Simulation summary

## SrAu3Sn (No. 129)
r²SCAN results
density ρ: 10.90 g/cm^3
mean nearest-neighbor separation: 2.826 Å
length of lattice vector a: 6.498 Å
unit cell dimension c: 5.754 Å
⟨dNN⟩ (Sn site, 5-fold coordination): 2.695 Å

## H6VO3F3 (No. 160)
r²SCAN results
total magnetic moment per atom: 0.15 Bohr magnetons per atom

## demicheleite-(Br) (bismuth sulfobromide) (No. 62), (010) biaxial strain, ε = +2.4%
r2SCAN+D3(BJ) results
effective mass of electrons: 0.43 mₑ

## ZnAl2SnN4 (No. 121)
PET-MAD-S 1.6 (machine-learned potential) results
VRH shear modulus G: 99.93 GPa
Young's modulus E in the Hill approximation: 252.2 GPa
single-crystal elastic constant C11: 247.2 GPa
single-crystal elastic constant C12: 138.5 GPa
single-crystal elastic constant C13: 139.6 GPa
single-crystal elastic constant C33: 261.1 GPa

## NbCo2 (No. 194), uniaxially strained by -0.5% along [0001]
GGA-PBEsol results
mean transverse normal strain: 0.150 %

## MnNi6Hg (No. 187), at the lattice parameters of MnNi6Zn
r2SCAN-L results
density of states N(E) averaged over approximately EF ± 0.2 eV: 0.860 states/eV per atom
spin polarisation near the Fermi level: -51.55 %
maximum local spin moment: 3.441 μB

## Zn3V2O8 (R-3m), -2% biaxial strain in the (0001) plane
PBEsol+DMFT results
max. long-lived d moment (PM state): 0.000 μB
instantaneous d-shell moment (maximum over sites): 1.480 μB

## ZrTiVN3 (No. 164), P-3m1 site ordering, fraction of unlike pairs = 33%
rSCAN results
remark: doubtful: it includes the strain energy of another functional's geometry
E − E(P3m1 ordering): -3.087 meV/atom

## SrIr2B2 (No. 70), (001) biaxial strain, ε = +4.5%
r²SCAN results
length of lattice vector a: 6.340 Å
unit-cell parameter b: 9.860 Å
unit cell dimension c: 10.26 Å
density ρ: 10.22 g/cm^3
mean nearest-neighbor separation: 2.317 Å
shortest B nearest-neighbour distance: 2.119 Å
experimental value: SrIr2B2 (Fddd): a = 10.723 Å (on the paper's own axes)

## RbCrS2O8 (No. 147), +1.2% shear, axes [0001] and [1-100]
r²SCAN results
total magnetic moment per atom: 0.25 Bohr magnetons per atom
experimental value: unstrained RbCrS2O8 (P-3): saturation moment per atom = 0.25 μB (powder, 1.8 K, magnetisation against field)

## Ca3AsClBr2 (P4/mmm)
LDA results
calculated bandgap energy: 1.52 eV

## Co6Ag2FeNi (No. 38)
GGA-PBEsol results
formation energy: 0.17 eV/atom

## Eu4MgZn3Ge4 (No. 44)
GGA-PBEsol results
formation energy: -0.60 eV/atom

## Li2SiS2Se (Imm2)
r²SCAN results
effective mass of electrons: 0.38 mₑ

## In3GaP4 (No. 166), P = 6 GPa
AM05 results
remark: doubtful
density of states N(E) averaged over approximately EF ± 0.2 eV: 0.455 states/eV per atom

## V3Mo2Cr4 (No. 164), +3% shear, axes [1-100] and [11-20]
r²SCAN results
density of states N(E) averaged over approximately EF ± 0.2 eV: 0.543 states/eV per atom
ΔE vs. the undeformed cell: 3.143 meV/atom
shear stress σs: 2.687 GPa

## ZrSiC2 (R3m)
rev-vdW-DF2 results
lowest zone-centre optic mode frequency (negative when imaginary): -99.67 1/cm

## Sn13C (No. 119)
PET-OMat-S (machine-learned potential) results
lowest zone-centre optic mode frequency (negative when imaginary): 27.37 1/cm

## Cs3Na6SbAs2O12 (I222)
r²SCAN results
effective mass of electrons: 0.53 mₑ

## Cu2SnO4 (No. 12)
PBEsol+SOC results
calculated bandgap energy: 0.00 eV

## N (P42/mnm)
G0W0+BSE results
binding energy of the lowest Q = 0 exciton: 6.074 eV
lowest bright exciton energy: 12.19 eV
refractive index at 589 nm including excitonic effects: 1.302
experimental value: N2 (solid): refractive index = 1.22 (4 K)

## BaSr2Mg3O6 (No. 5)
r²SCAN results
formation energy: -2.83 eV/atom

## delafossite ScCuO2 (No. 166)
PET-MAD-S 1.6 (machine-learned potential) results
V/N: 12.7 Å3/atom
experimental value: volume = 12.75 Å³/atom (diffraction)

## Pb2Mg3S4Se (No. 160)
HSE results
calculated minimum direct band gap: 1.808 eV